Simulation summary

## O4 Ti1 Zr1 (space group P-421m)
HSE12 results
calculated E_g (direct): 4.537 eV
measured: O4 Ti1 Zr1 (alloy, Pbcn): band gap 3.65 eV (diffuse reflectance at room temperature)

## PuIr2 (space group Fd-3m), neutral Ir-on-Pu antisite, 24-atom cell, Pu-rich
LDA results
remark: doubtful: it includes the strain energy of another functional's geometry
E_f: 4.02 eV

## Ag1 Ca1 Ge2(010) (space group P21/m), 6.4 Å thick film
r2SCAN results
average distance from each atom to its closest neighbor: 2.649 Å
geometric slab thickness excluding atomic radii: 4.507 Å
shortest interatomic distance: 2.424 Å

## Ge4 Ta3 Ti3 (space group C2)
r2SCAN results
density of states N(E) averaged over approximately E_F ± 0.4 eV: 0.357 states/eV per atom

## Ag1 As1 Ca1 O4 (space group Cmcm)
HSE06 results
calculated maximum gap around the Fermi energy: 3.115 eV
calculated E_gap (HOMO-LUMO): 3.115 eV

## In2 S1 Se1(110) (space group Pmn21), 11.4 Å thick film
r2SCAN+D4 results
E_vac − E_VBM: 5.77 eV

## In8 Sn1 (space group I4/mmm)
PET-OMAD-S (machine-learned potential) results
remark: doubtful: it relaxed to a cell whose proportions differ from the given one's by over 8%
lowest zone-centre optic mode frequency (negative when imaginary): 40.20 cm^-1

## CaNi4Ga8 (space group C2/m), Pt substituting for Ni, 1 in 8
BEEF-vdW results
remark: doubtful: it includes the strain energy of another functional's geometry
ΔE_sub: -0.42 eV

## Ta3 W4 (space group I4/mmm), neutral Ta monovacancy (8-fold site), 35-atom supercell, Ta-rich conditions
r2SCAN+SOC results
remark: doubtful: it includes the strain energy of another functional's geometry
E_f: 5.17 eV

## Al1 Co2 Si2 (space group P-3m1), Li dopant on an Al site, doped with 25% lithium
LDA results
density of states N(E) averaged over approximately E_F ± 0.4 eV: 0.465 states/eV per atom

## Mo2 Ta3 W1(101) (space group P4/mmm), 9.1 Å thick film
rev-vdW-DF2 results
density of states N(E) averaged over approximately E_F ± 0.2 eV: 0.865 states/eV per atom

## Sr2RuH6 (space group Fm-3m)
LDA results
Hill-averaged shear modulus G_H: 35.01 GPa
polycrystalline Young's modulus (Hill): 87.21 GPa
second-order elastic constant C11: 113.1 GPa
second-order elastic constant C12: 29.10 GPa
second-order elastic constant C44: 30.99 GPa
ν (Hill average): 0.245

## Hg4Po3Te (space group Pm-3m)
r2SCAN results
crystallographic density D_x: 10.79 g/cm^3
average distance from each atom to its closest neighbor: 3.106 Å
a: 6.211 Å
average bond length from Po to its 6 closest atoms: 3.106 Å
average bond length from Te to its 6 closest atoms: 3.106 Å

## Al2 As5 B2 In1 (space group R3m), Sn dopant on an As site (site 3 of 5), on 1 of 15 sublattice sites
PBEsol results
calculated E_gap (HOMO-LUMO): 0.000 eV

## Mn1 Si1 Sr1, (100) slab, thickness: approx. 10 Å, indexing: ordered cell, substitution: Ba for outermost Sr
HSE06 results
calculated E_g: 0.00 eV

## In2 Se1 Te1 (space group R-3m), S dopant on a Se site, on 1 of 7 sublattice sites
HSE06 results
remark: doubtful: it includes the strain energy of another functional's geometry
ΔE_sub: 0.25 eV

## C1 Hf1 N1 Ti1 (space group P4mm), Zr dopant on a Ti site (next to 5 C and 1 N), on 1 of 12 sublattice sites
PBEsol results
ΔE_sub: -0.01 eV

## Al5 Rh1 (space group I4/mcm)
PBEsol results
density of states N(E) averaged over approximately E_F ± 0.4 eV: 0.339 states/eV per atom

## NbW6CN6 (space group P3m1), As substituting for N (site 4 of 6), 4.17% As
HSE06 results
remark: doubtful: the cells may differ in a second way, such as a distortion that only some of them made, so their differences needn't come from the stated change
density of states N(E) averaged over approximately E_F ± 0.4 eV: 0.296 states/eV per atom

## Al1 C1 Nb1 Zr1 (space group P-3m1)
r2SCAN+rVV10+SOC results
formation energy: -0.68 eV per atom

## K1 Li2 Na2 Rb3 Te4 (space group Fmm2)
PBEsol results
average volume per atom: 33.6 A^3/atom

## Mo2 Ti1 (space group Fd-3m), Mn dopant on a Mo site, on 1 of 16 sublattice sites
LDA results
density of states N(E) averaged over approximately E_F ± 0.4 eV: 0.764 states/eV per atom

## Cu1 Hf1 Zr2 (space group P4/mmm), neutral antisite Zr on the Cu sublattice, relative to the pure elements, supercell of 32 atoms
r2SCAN results
E_f: 1.98 eV

## Mg8La (space group I4/mmm)
PBEsol results
lowest zone-centre optic mode frequency (negative when imaginary): 99.19 cm^-1

## Cu1 K2 S4 V1(100) (space group Fddd), 4.0 Å thick film
r2SCAN results
remark: doubtful: the gap is so narrow that the bands may be crossed or inverted
calculated E_g: 0.12 eV

## C40 VSi2 (space group P6222)
HSE06 results
density of states N(E) averaged over approximately E_F ± 0.2 eV: 0.376 states/eV per atom

## Ag1 Ga2 Rh2(100) (space group P4/mbm), 7.1 Å thick film
optPBE-vdW results
electron work function: 4.70 eV

## Cd5 Mg1 Te6 (space group P-4m2), I dopant on a Te site (site 1 of 3), on 1 of 12 sublattice sites
MACE-MPA-0 (machine-learned potential) results
ΔE_sub: 0.47 eV

## WC-type ZrSe(11-20) (space group P-6m2), 15.9 Å thick film
LDA results
electron work function: 3.77 eV

## Se4 Ti5 (space group I4/m), P dopant on a Se site, on 1 of 12 sublattice sites
MACE-MPA-0 (machine-learned potential) results
ΔE_sub: 0.20 eV

## Ga1 In3 P2 Sb2 (space group Pm), neutral Sb monovacancy (next to 1 Ga and 3 In), relative to the pure elements, supercell of 32 atoms
r2SCAN results
E_f: 1.16 eV

## Chevrel phase Mo6CdS8, O dopant on a S site (next to 1 Cd and 3 Mo), on 1 of 16 sublattice sites
HSE06 results
ΔE_sub: -0.62 eV